{"formula": "LuLaTa2O8", "sg": "P2", "xc": "PBEsol", "formation energy per atom [eV atom⁻¹]": -3.34}
{"formula": "hcp Ru", "sg": "P63/mmc", "case": "+1.5% biaxial strain in the (0001) plane", "measured": "unstrained Ru (P63/mmc): volume = 13.55 Å³/atom (diffraction)", "xc": "rev-vdW-DF2", "average volume per atom [Å³/atom]": 14.0}
{"formula": "zinc-blende SiGe", "case": "under 4 GPa pressure", "xc": "revTPSS", "average volume per atom [Å³/atom]": 20.6}
{"formula": "Pb3GeO4", "sg": "Cm", "xc": "revTPSS", "calculated direct gap Eg,dir [eV]": 1.915}